Simulation summary

formula & symmetry & functional & result & experiment \\
\hline
Si(BO3)Cl & P-3 & DFT-HSE06 & theoretical minimum vertical gap between the valence and conduction bands 7.57 eV & - \\
CsLuZn3Se5 & R3m & DFT-r2SCAN & theoretical minimum vertical gap between the valence and conduction bands 2.04 eV & - \\
trigonal Ag3CoC6N6 & P-31m, No. 162 & DFT-HSE06 & theoretical minimum vertical gap between the valence and conduction bands 4.98 eV & - \\
tetragonal Pd5K10Cl24 & P4/mmm, No. 123 & HSEsol & theoretical minimum vertical gap between the valence and conduction bands 1.12 eV; ρ 2.66 g cm⁻³; energy above the convex hull of competing phases 31 meV/atom & - \\
Ge2P2S6 & P21/c & DFT-HSE06 & theoretical minimum vertical gap between the valence and conduction bands 2.66 eV & - \\
orthorhombic FeO & Fddd, No. 70 & r2SCAN+U & theoretical minimum vertical gap between the valence and conduction bands 1.78 eV & - \\
orthorhombic V2SiO5 & Fddd, No. 70 & r2SCAN+U & theoretical minimum vertical gap between the valence and conduction bands 1.51 eV & - \\
beta-tridymite SiO2 & P63/mmc & DFT-HSE06 & theoretical minimum vertical gap between the valence and conduction bands 7.16 eV; ρ 1.97 g cm⁻³; energy above the convex hull of competing phases 11 meV/atom & density = 2.2 g/cm³ (high tridymite, high-temperature form); SiO2 (P42/mnm): optical gap = 8.75 eV (single crystal, 290 K, optical absorption threshold) \\
calcium monocarboaluminate (Ca4Al2(CO3)(OH)12·5H2O) & - & DFT-HSE06 & theoretical minimum vertical gap between the valence and conduction bands 6.53 eV & - \\
CaLaFeH5 & Imm2 & DFT-HSE06 & theoretical minimum vertical gap between the valence and conduction bands 1.23 eV & - \\
KSc2F7 & Cmmm & DFT-HSE06 & theoretical minimum vertical gap between the valence and conduction bands 8.39 eV & - \\
zircon-type YbPO4 & - & DFT-HSE06 & theoretical minimum vertical gap between the valence and conduction bands 4.69 eV & - \\
Sr2CuUO6 & P4/mmm & r2SCAN+U & theoretical minimum vertical gap between the valence and conduction bands 0.77 eV & - \\
Li4ScMgBi3 & C2221 & DFT-HSE06 & theoretical minimum vertical gap between the valence and conduction bands 1.68 eV & - \\
tetragonal ZnBaF4 & I-42m, No. 121 & DFT-HSE06 & theoretical minimum vertical gap between the valence and conduction bands 7.48 eV; ρ 4.30 g cm⁻³; energy above the convex hull of competing phases 73 meV/atom & - \\
matlockite-type BaIF & P4/nmm, No. 129 & DFT-HSE06 & theoretical minimum vertical gap between the valence and conduction bands 4.99 eV & - \\
hexagonal SrNaAs & P-62m, No. 189 & DFT-PBE & theoretical minimum vertical gap between the valence and conduction bands 0.80 eV & - \\
Sr2MgWO6 & R-3 & DFT-r2SCAN & theoretical minimum vertical gap between the valence and conduction bands 3.50 eV & Sr2MgWO6 (I4/m): optical gap = 3.6 eV (onset of absorption, approximate) \\
orthorhombic ThRbF5 & Cmcm, No. 63 & DFT-r2SCAN & theoretical minimum vertical gap between the valence and conduction bands 6.97 eV & - \\
cubic Rb3As & Fm-3m, No. 225 & DFT-HSE06 & theoretical minimum vertical gap between the valence and conduction bands 1.35 eV & - \\
monoclinic NaSbSe2 & Pc, No. 7 & r2SCANh & theoretical minimum vertical gap between the valence and conduction bands 1.27 eV; ρ 4.44 g cm⁻³ & NaSbSe2 (Fm-3m): band gap = 1.3 eV (298 K, approximate); NaSbSe2 (β, NaCl type, high-temperature modification, Fm-3m): density = 4.68 g/cm³ (directly measured, not X-ray density) \\
trigonal MnF2 & P-31m, No. 162 & r2SCANh & theoretical minimum vertical gap between the valence and conduction bands 4.34 eV; ρ 4.06 g cm⁻³ & MnF2 (P42/mnm): density = 3.98 g/cm³ (given as specific gravity); MnF2 (rutile, P42/mnm): band gap = 9.0 eV \\
orthorhombic RbSiF5 & Pna21, No. 33 & PBE0 & theoretical minimum vertical gap between the valence and conduction bands 10.18 eV; ρ 3.23 g cm⁻³; energy above the convex hull of competing phases 21 meV/atom & - \\
triclinic BiAgP2S6 & P-1, No. 2 & DFT-HSE06 & theoretical minimum vertical gap between the valence and conduction bands 2.13 eV & band gap = 1.7 eV (powder, 295 K, diffuse reflectance) \\
hexagonal ZnNaAs & P-6m2, No. 187 & DFT-HSE06 & theoretical minimum vertical gap between the valence and conduction bands 1.13 eV & - \\
tetragonal PbSO4 & I-42m, No. 121 & DFT-HSE06 & theoretical minimum vertical gap between the valence and conduction bands 5.74 eV & - \\
orthorhombic Lu2Ba2S5 & Amm2, No. 38 & DFT-HSE06 & theoretical minimum vertical gap between the valence and conduction bands 1.68 eV & - \\
monoclinic NbIBr3 & C2/m, No. 12 & DFT-HSE06 & theoretical minimum vertical gap between the valence and conduction bands 0.49 eV & - \\
orthorhombic CdBa2As2 & Cmc21, No. 36 & DFT-HSE06 & theoretical minimum vertical gap between the valence and conduction bands 1.07 eV & - \\
monoclinic CoMgSi2O6 & C2/c, No. 15 & r2SCAN+U & theoretical minimum vertical gap between the valence and conduction bands 3.73 eV & - \\
monoclinic Sr2Ga2B4O11 & C2, No. 5 & DFT-HSE06 & theoretical minimum vertical gap between the valence and conduction bands 5.91 eV & - \\
trigonal Y2CBr2 & P-3m1, No. 164 & r2SCAN+rVV10 & theoretical minimum vertical gap between the valence and conduction bands 1.18 eV & - \\